Computed values

LDA gives NbReS4 in P-6m2 an average DOS within approximately ±0.2 eV of the Fermi level of 0.749 states/eV per atom.
PBE gives CaCd2P2 in P-3m1 (on the lattice of CaCd2As2) a lowest q = 0 optical phonon frequency ν_opt (minus sign if imaginary) of 68.68 cm⁻¹.
PBEsol gives Mg2ScAl3O8 in R-3m a volumetric mass density of 3.551 g/cm3, an average nearest-neighbor distance of 1.944 Å, a unit-cell edge length a of 5.794 Å, a lattice parameter c of 14.60 Å and a mean distance between the magnesium site and the 4 closest atoms of 1.973 Å.
LDA gives α-GeSe (remark: doubtful: it relaxed to a cell whose proportions differ from the given one's by over 8%) a cell volume per atom of 21.4 A^3/atom. In experiments on it, the volume is 22.91 Å³/atom (diffraction).
PBEsol gives an ultrathin sheet of In3GaSe3S (+1.5% biaxial strain in its plane) (remark: without LO-TO splitting) a highest-frequency Γ mode without LO–TO splitting of 290 cm⁻¹.
MACE-MPA-0 (machine-learned potential) gives MoCo4Ni3 in P-4m2 a lowest q = 0 optical phonon frequency ν_opt (minus sign if imaginary) of 133.9 cm⁻¹.
PET-MAD-S 1.6 (machine-learned potential) predicts that 4H-SiC in P63mc (+2.4% biaxial strain in the (0001) plane) has a cell volume per atom of 10.8 A^3/atom. Measurements on unstrained SiC (R3m) find a volume of 10.34 Å³/atom (diffraction).
WC gives Zr3Si3N8 in Pm (remark: doubtful) a harmonic average of the effective mass of holes over crystal directions of 1.456 m_e.
PBEsol gives CoPtNi2Si4 in Pm (+2.4% biaxial strain in the (001) plane) an average DOS within approximately ±0.2 eV of the Fermi level of 0.290 states/eV per atom, an energy difference ΔE with respect to the unstrained lattice of 13.89 meV per atom and an avg. in-plane stress (+ = tension) of 7.044 GPa.
GW (G₀W₀@PBE) predicts that rock salt MgSe in Fm-3m has a theoretical minimum direct band gap of 3.912 eV. Measurements on MgSe (zincblende, F-43m) find a band gap of 4.0 eV.
PBEsol gives RhSi in P21/c (-3.6% uniaxial strain along [001], other dimensions held) (remark: doubtful: the average over energy may be far from the value at the Fermi level itself, and can even change the other way) an average DOS within approximately ±0.2 eV of the Fermi level of 0.074 states/eV per atom.
CHGNet 0.3.0 (machine-learned potential) predicts that TiMoN2 in P-6m2 (+1.6% biaxial strain in the (0001) plane) has a cell volume per atom of 10.2 A^3/atom.
PET-OMAD-S (machine-learned potential) predicts that PbSiGe2 in P3m1 (remark: without LO-TO splitting) has a highest-frequency Γ mode without LO–TO splitting of 348 cm⁻¹.
HSE06@PBE gives Li2ZrMoO6 in R-3 a theoretical band gap of 3.99 eV.
PBE predicts that BaCuFeAs2 in F222 (on the lattice of BaAgFeAs2) has an average DOS within approximately ±0.4 eV of the Fermi level of 0.462 states/eV per atom and a largest atomic spin magnetic moment of 2.787 μB.
PBE predicts that CoPtGeSi in Pm (+0.75% biaxial strain in the (001) plane) has a unit-cell edge length a of 5.407 Å, a b lattice parameter of 3.555 Å, a lattice parameter c of 6.017 Å, a volumetric mass density of 10.19 g/cm3, an average nearest-neighbor distance of 2.388 Å and a shortest center-to-vertex distance in the Ge coordination polyhedron of 2.387 Å.